Computed values

crystal; symmetry; system; theory; remark; result; experiment
L12 TaRh3; Pm-3m; -; DFT (r2SCAN); -; N(E) within ~0.4 eV of EF 0.550 states/eV per atom; -
MgCd3Se4; R3m, #160; -; DFT (r2SCAN); -; electron effective mass 0.13 m0; -
Lu4Sb2BiAs; R-3m; 2 + 2 superlattice; DFT (PBEsol); -; atomic volume 26 A^3/atom; -
Nb2PB; P63/mmc, #194; -; DFT (PBEsol); -; theoretical band gap Eg 0.0 eV; -
Ni3GeTe2; -; nanosheet, double layer, interlayer rotation 180°, Te at the Ge top site; DFT (LDA); -; theoretical band gap Eg 0.0 eV; -
GaPd2Ba; R-3m, #166; -; SevenNet-0 (machine-learned potential); -; "VRH shear modulus G 19.37 GPa; VRH Young's modulus 52.22 GPa; elastic constant C11 95.33 GPa; elastic constant C12 55.03 GPa; elastic constant C13 35.29 GPa; elastic constant C33 80.48 GPa"; -
Ti2Si; P4/nmm; -; AM05; -; N(E) within ~0.4 eV of EF 0.888 states/eV per atom; -
tetragonal scheelite BiVO4; I41/a; -; DFT (r2SCAN); -; atomic volume 13 A^3/atom; BiVO4 (Pbcn): volume = 13.51 Å³/atom (diffraction)
In2Ca2S5; -; nanosheet, bilayer, parallel stacking, S above subsurface S; r2SCAN+D3(BJ); -; E_vac − E_VBM 5.9 eV; -
BiSnNiSb; Pm, #6; (1+1) SL; hybrid DFT (HSE06); -; theoretical band gap Eg 0.0 eV; -
LaBr2I; P21/m; -; DFT (PBEsol); -; theoretical band gap Eg 2.6 eV; -
PtCoRuNb; Pmmm, #47; -; DFT (r2SCAN); -; formation energy from the elements -0.4 eV per atom; -
SrSe2Te; P-421m, #113; -; DFT (r2SCAN); doubtful; directionally averaged hole effective mass (harmonic mean) 0.598 m0; -
NpO2F2 (neptunyl(VI) fluoride); -; nanosheet, 2L, parallel, top-layer O over bottom-layer F; BEEF-vdW; -; E_vac − E_VBM 7.8 eV; -
W2TiTa; Pmma, #51; (4+4) SL; PET-MAD-S 1.6 (machine-learned potential); -; formation energy from the elements 0.0 eV per atom; -
NbTaN2; Pmma, #51; (1+1) SL; PET-OMat-S (machine-learned potential); -; formation energy from the elements -1.1 eV per atom; -
La2Pd2Ag; Cmmm; -; DFT (r2SCAN); -; N(E) within ~0.4 eV of EF 0.687 states/eV per atom; -
ZrHfGe4; Amm2, #38; (1+1) SL; BLYP; doubtful: it includes the strain energy of another functional's geometry; formation energy from the elements -0.3 eV per atom; -
RhAl2Cu2; P4/m; 1 + 1 superlattice; DFT (PBEsol); -; atomic volume 13 A^3/atom; -
GaVO4; I-4; -; DSH; -; theoretical band gap Eg 7.7 eV; -
CdFrAs; P-6m2, #187; -; PET-MAD-S 1.6 (machine-learned potential); -; "VRH shear modulus G 13.91 GPa; VRH Young's modulus 35.57 GPa; elastic constant C11 59.33 GPa; elastic constant C12 23.90 GPa; elastic constant C13 10.60 GPa; elastic constant C33 40.59 GPa"; -
Ir2CaSrO6; C2/m, #12; (2+2) SL; HSEsol; -; atomic volume 11 A^3/atom; -
Zr4TaWAu2; P4/mmm; 1 + 1 superlattice; DFT (r2SCAN); -; formation energy from the elements -0.3 eV per atom; -
Pt4IrCoMn2; P4/mmm, #123; (1+1) SL; hybrid DFT (HSE06); doubtful: it includes the strain energy of another functional's geometry; formation energy from the elements -0.5 eV per atom; -
SnGeTe2; -; nanosheet, untwisted bilayer, Sn over deeper-lying Te; rev-vdW-DF2; doubtful; WF 5.1 eV; -
ZrScP2; R-3m, #166; -; SG4; -; atomic volume 18 A^3/atom; -
VZnGa2; I-4m2; -; PET-OMAD-S (machine-learned potential); -; atomic volume 14 A^3/atom; -
Ni3Fe3C2; P321, #150; (1+1) SL; SevenNet-l3i5 (machine-learned potential); -; atomic volume 10 A^3/atom; -
Ag2Au8NbTa; P4/mmm, #123; (1+1) SL; PET-MAD-S 1.6 (machine-learned potential); -; formation energy from the elements -0.1 eV per atom; -
Pd2Lu2Li2SiGe; R3m, #160; (2+2) SL; hybrid DFT (HSE06); -; formation energy from the elements -0.8 eV per atom; -
Ba6SnGeO2; Pmma; 2 + 2 superlattice; SevenNet-l3i5 (machine-learned potential); -; atomic volume 33 A^3/atom; -
AgCuRh2Zr8; Pmma, #51; (2+2) SL; DFT (r2SCAN); -; mean interatomic distance between silver and its 8 nearest neighbouring atoms 2.908 Å; -